First-principles data

A N dopant on an O site in α-tin monoxide in P4/nmm (1 out of 16) was studied in rVV10, where its substitution energy equals 3.71 eV.
As2 Nb1 Sb2 Ta1 in Cm was studied in PET-OMat-S (machine-learned potential), where its E_f equals -0.28 eV atom⁻¹.
Within DFT (PBEsol), the (110) surface of zinc-blende HgSe in F-43m (20.0 Å film) (remark: doubtful: it includes the strain energy of another functional's geometry) is found to have a surface energy γ of 0.21 J/m².
Within CHGNet 0.3.0 (machine-learned potential), a (100)-oriented surface of InBi (indium bismuthide) in P4/nmm (7.3-Å-thick slab) is found to have a surface energy γ of 0.09 J/m².
Within MACE-MPA-0+D3(BJ) (machine-learned potential), Bi3 Br2 O8 Sb1 Y2 in I4mm is found to have a modulus of rigidity (Hill average) of 39.83 GPa, a Young's modulus (Voigt–Reuss–Hill average) of 103.3 GPa, an ω_max(Γ) of the simulation cell of 544.9 cm-1, an E_mix (ref. YBi2O4Br and YSb2O4Br, both P4/mmm) of -12.07 meV per atom, a Voigt-Reuss-Hill Poisson ratio ν_VRH of 0.297 and a v_L (polycrystal) of 4.299 km/s.
Within rev-vdW-DF2, a neutral Ge vacancy in orthorhombic germanium selenide (32-atom supercell, Se-rich conditions) is found to have a defect formation enthalpy ΔH_f of 0.99 eV.
The (100) surface of alpha-KHF2 in I4/mcm (5.6 Å film) was studied in DFT (r2SCAN), where its CBM depth below vacuum equals 0.96 eV.
A Se dopant on a C site (site 3 of 3) in C5 Mo1 Zr4 in R-3m (6.67% Se doping) was studied in DFT (PBE), where its near-Fermi-level density of states (DOS, window half-width ≈ 0.4 eV) equals 0.176 states/eV per atom.
Within MACE-MPA-0 (machine-learned potential), a (100)-oriented surface of Co3 Ni2 Si10 in C2/m (11.0-Å-thick slab) is found to have a surface energy γ of 1.61 J/m².
Within HSE06@PBE, a 2D sheet of C2 Ge1 O4 Si3 in C2 (2-layer stack) is found to have a calculated direct band gap of 3.106 eV.
Within DFT (PBEsol), a N dopant on an O site (next to 2 Hf) in HfZrO4 (HZO) in P-4m2 (-1% equibiaxial strain parallel to (001), N doping level 12.5%) is found to have a total magnetization of the cell of 1 Bohr magnetons and a largest local magnetic moment (spin contribution) of 0.524 Bohr magnetons.
A Sb dopant on a S site (site 4 of 7) in Mo2 S7 Se1 W2 in Cm (1 out of 14) was studied in DFT (PBE) (remark: doubtful: the moment doesn't fit the electron count, so bands are partly filled on this k-mesh), where its total magnetization of the cell equals 0.602 Bohr magnetons and its largest local magnetic moment (spin contribution) equals 0.152 Bohr magnetons.
Within DFT (PBE), Ge1 Si4 Sn3 in Cm is found to have an E_f of 0.20 eV atom⁻¹.
Within DFT (r2SCAN), CaZnF4 in P4/mmm is found to have a calculated density of 4.250 g/cm3, an average nearest-neighbor distance ⟨d_NN⟩ of 2.227 Å, a mean bond length at the Ca site for 8-fold coordination of 2.307 Å and a mean bond length at the Zn site for 8-fold coordination of 2.211 Å.
K4ZnPAs in R3m was studied in PW91, where its conduction-band effective mass equals 0.25 mₑ.
A Br dopant on a S site in Mo1 S2 Te2 Ti1 in P-6m2 (1 out of 8) was studied in rev-vdW-DF2, where its lattice parameter a equals 3.361 Å, its c-axis length equals 13.52 Å, its average of the 3 shortest interatomic distances from the doping site equals 2.661 Å and its relative change in volume per atom equals 2.475 %.
A P dopant on a Se site in a sheet of HfSe2 (hafnium diselenide) (12.5% P doping) was studied in DFT (LDA), where its near-Fermi-level density of states (DOS, window half-width ≈ 0.4 eV) equals 0.267 states/eV per atom.
A 2D sheet of S1 Se1 W1 in Cm (2-layer stack) was studied in DFT (LDA) (remark: doubtful), where its CBM depth below vacuum equals 4.13 eV.
Within MACE-MPA-0+D3(BJ) (machine-learned potential), spinel Y2CdSe4 in Fd-3m is found to have an E_f of -1.54 eV atom⁻¹.
Within MACE-MPA-0 (machine-learned potential), a (010)-oriented surface of Ge1 O4 Sn1 in Cmmm (6.6-Å-thick slab) is found to have a surface energy γ of 0.90 J/m².
Within DFT (r2SCAN), the (11-20) surface of NaTaN2 in R-3m (7.8 Å film) is found to have a calculated bandgap energy of 1.14 eV.
A (110)-oriented surface of argutite (germania) (9.5-Å-thick slab) was studied in DFT (PBE), where its ionisation energy equals 7.63 eV.
The (100) surface of MgZnO2 in Pmn21 (9.8 Å film) was studied in HSE06@PBE, where its calculated direct band gap equals 3.910 eV. Experiment gives MgZnO2 (alloy, P63mc) a band gap of 4.5 eV (film).
A Cu dopant on a Ni site (site 1 of 2) in Ni3 Pt2 Ru1 in C2/m (5.56% Cu doping) was studied in DFT (PBEsol), where its near-Fermi-level density of states (DOS, window half-width ≈ 0.4 eV) equals 1.499 states/eV per atom, its spin polarization near E_F equals -14.27 %, its total magnetization of the cell equals 8.773 Bohr magnetons and its largest local magnetic moment (spin contribution) equals 0.495 Bohr magnetons.